Computed values

Q: What does PET-MAD-S 1.6 (machine-learned potential) give for the (11-20) surface of GeSi4C in P3m1 (7.3 Å film)?
A: The surface energy is 1.32 J/m2.

Task: estimate the GLLB-SC result for Cd2 F8 Mg1 Zn1 in Immm (remark: doubtful).
Answer: orientationally averaged effective hole mass (harmonic average) 2.468 m₀

Q: What does GFN1-xTB (tight binding) give for Ge5C3 in Pmm2?
A: The density of states N(E) averaged over approximately E_F ± 0.4 eV is 0.028 states/eV per atom.

Q: What does BLYP give for a sheet of Bi4Sb2Te3S6 (remark: doubtful: it includes the strain energy of another functional's geometry)?
A: The E_mix (reference: Bi4Sb2Te9 and Bi4Sb2S9 sheets of the same type) is 35.05 meV per atom.

Task: estimate the r²SCAN result for the (11-20) surface of TaMoC2 in P-6m2 (7.4 Å film).
Answer: density of states N(E) averaged over approximately E_F ± 0.2 eV 0.561 states/eV per atom

Task: estimate the PBE result for Al3 In2 P5 (100) in Imm2 (6.0 Å slab).
Answer: electron affinity 4.91 eV

Task: estimate the WC result for Cl1 K2 Na2 P1 in Pmn21.
Answer: V/N 28.1 Å³/atom

Task: estimate the HSE06@PBE result for a sheet of In5GaSe6 in Cm (1 layer).
Answer: calculated bandgap 2.24 eV

Q: What does HSE06 give for 2H-CuGaO2?
A: The calculated bandgap is 2.25 eV.
When CuGaO2 (delafossite) is measured, the optical gap is 3.6 eV (direct absorption edge).

Q: What does PBE give for Co1 Si1 Ti1 (100) in Pnma (6.1 Å slab)?
A: The density of states N(E) averaged over approximately E_F ± 0.2 eV is 0.935 states/eV per atom.

Task: estimate the LDA result for a Sr substitutional on K in K1 Mg1 P1 in P4/nmm (1 out of 8) (remark: doubtful: it includes the strain energy of another functional's geometry).
Answer: substitution energy 0.43 eV

Task: estimate the PBE result for Ga6PAs3Sb2 in Pmm2.
Answer: a-axis lattice constant 4.151 angstrom, length of lattice vector b 4.153 angstrom and unit-cell edge length c 17.56 angstrom

Task: estimate the r²SCAN result for a sheet of NbS2I2.
Answer: a-axis lattice constant 7.197 angstrom, length of lattice vector b 11.75 angstrom and thickness between the outermost atoms 4.060 angstrom

Task: estimate the PBE0+D3(BJ)-ATM result for As1 In5 P4 in R3m.
Answer: calculated bandgap 1.44 eV

Q: What does PET-OMat-S (machine-learned potential) give for C5 N1 Nb3 Ta3 in C2?
A: The V/N is 12.2 Å³/atom.

Q: What does PBEsol give for ThGeTe in I4/mmm (remark: doubtful)?
A: The density of states N(E) averaged over approximately E_F ± 0.2 eV is 0.161 states/eV per atom.

Task: estimate the optB88-vdW result for a 2D sheet of 1T-TiSe2 in P-3m1 (1L).
Answer: calculated bandgap 0.00 eV
Experiment gives TiSe2 (single layer, (1x1) normal phase, P-3m1) a band gap of 0.1 eV (monolayer, film, 300 K, ARPES).

Q: What does PBE+D3(BJ) give for a Cl substitutional on O (next to 1 Al, 1 Cu and 2 In) in Al1 Cu2 In1 O4 in C2/m (25% Cl doping)?
A: The calculated widest band gap in the vicinity of the Fermi level is 0.255 eV and the calculated E_LUMO − E_HOMO is 0.000 eV.

Q: What does MACE-MPA-0 (machine-learned potential) give for O4 V1 W1 in Cmmm (remark: doubtful: it relaxed to a cell whose proportions differ from the given one's by over 8%)?
A: The lowest optical-branch frequency at the BZ center (negative for an imaginary mode) is 134.4 1/cm.

Task: estimate the PBEsol result for Sb2 V1 (101) in I4/mcm (8.4 Å slab).
Answer: density of states N(E) averaged over approximately E_F ± 0.2 eV 0.812 states/eV per atom

Task: estimate the r²SCAN result for a Zr substitutional on Sc in MgZn2-type ScOs2 (8.33% Zr doping).
Answer: a-axis lattice constant 5.175 angstrom, unit-cell edge length c 8.572 angstrom, mean dopant–neighbour distance over the 16 closest atoms 3.083 angstrom and change in cell volume per atom 0.112 %

Q: What does GFN1-xTB (tight binding) give for a neutral Si vacancy (site 3 of 3) in Ge3 Si1 in Cm (cell size N_atoms = 36)?
A: The calculated E_LUMO − E_HOMO is 0.000 eV.

Task: estimate the PBEsol result for Au1 In1 Ni1 Sn1 (11-20) in P3m1 (4.1 Å slab).
Answer: surface energy 1.05 J/m2

Task: estimate the PBEsol result for a (010)-oriented slab of In1 Sn1 (thickness ≈ 10 Å, indexed as {110} in the underlying cubic cell, Cd substituted for the outermost In).
Answer: work function Φ 4.08 eV